evGW0 from r²SCAN gives Sr2ScAsO6 (Fm-3m, cubic) a lowest direct quasiparticle bandgap at the evGW₀ level of 6.62 eV.
evGW0 from r²SCAN gives GaO (Imm2, orthorhombic) a lowest direct quasiparticle bandgap at the evGW₀ level of 3.90 eV.
evGW0 from r²SCAN predicts that TeCl4 (Fdd2, orthorhombic) has a lowest direct quasiparticle bandgap at the evGW₀ level of 4.40 eV.
evGW0 from r²SCAN predicts that Li2GeO3 (Cmc21, orthorhombic) has a lowest direct quasiparticle bandgap at the evGW₀ level of 7.50 eV. As measured, it has an optical gap of 6.0 eV.
evGW0 from r²SCAN predicts that Li4Ca3Si2N6 (C2/m, monoclinic) has a lowest direct quasiparticle bandgap at the evGW₀ level of 4.64 eV.
evGW0 from PBE predicts that Zn3TeO6 (R3, rhombohedral) has a lowest direct quasiparticle bandgap at the evGW₀ level of 3.86 eV.
evGW0 from r²SCAN predicts that KLiSeO3 (Cc) has a lowest direct quasiparticle bandgap at the evGW₀ level of 8.46 eV.
evGW0 from r²SCAN predicts that KLiPdAs2 (Cmcm, orthorhombic) has a lowest direct quasiparticle bandgap at the evGW₀ level of 1.14 eV.
evGW0 from r²SCAN predicts that Na2PdO3 (C2/m, monoclinic) has a lowest direct quasiparticle bandgap at the evGW₀ level of 3.21 eV.
evGW0 from r²SCAN predicts that KNaLi12S7 (P-6, hexagonal) has a lowest direct quasiparticle bandgap at the evGW₀ level of 6.23 eV.
evGW0 from r²SCAN predicts that Zr3N4 (R-3m, rhombohedral) has a lowest direct quasiparticle bandgap at the evGW₀ level of 2.09 eV. In the lab, Zr3N4 (cubic (c-Zr3N4), I-43d) shows a band gap of 1.6 eV.
evGW0 from r²SCAN predicts that Li2SnO3 (C2/c, monoclinic) has a lowest direct quasiparticle bandgap at the evGW₀ level of 5.73 eV.
evGW0 from PBE predicts that ZnIn2S4 (P3m1, trigonal) has a lowest direct quasiparticle bandgap at the evGW₀ level of 1.61 eV. In the lab, ZnIn2S4 (hexagonal, P63mc) shows a band gap of 2.4 eV (powder, UV-vis diffuse reflectance).
evGW0 from r²SCAN gives KMgSb (P4/nmm, tetragonal) a lowest direct quasiparticle bandgap at the evGW₀ level of 2.47 eV.
evGW0 from r²SCAN gives CsHf(OH)5 (Cm) a lowest direct quasiparticle bandgap at the evGW₀ level of 7.98 eV.
evGW0 from r²SCAN predicts that NbNS (Pmmn, orthorhombic) has a lowest direct quasiparticle bandgap at the evGW₀ level of 1.09 eV.
evGW0 from r²SCAN gives Na2TiO3 (C2/m, monoclinic) a lowest direct quasiparticle bandgap at the evGW₀ level of 6.09 eV.
evGW0 from r²SCAN predicts that Sc2Ta4O2Se11 (P-1, triclinic) has a lowest direct quasiparticle bandgap at the evGW₀ level of 1.33 eV.
evGW0 from r²SCAN gives BaMgPBr (P3m1, trigonal) a lowest direct quasiparticle bandgap at the evGW₀ level of 3.53 eV.
evGW0 from r²SCAN gives VSiN3 (Cc, monoclinic) a lowest direct quasiparticle bandgap at the evGW₀ level of 2.81 eV.
evGW0 from r²SCAN gives NaLiCdO2 (P3m1) a lowest direct quasiparticle bandgap at the evGW₀ level of 3.12 eV.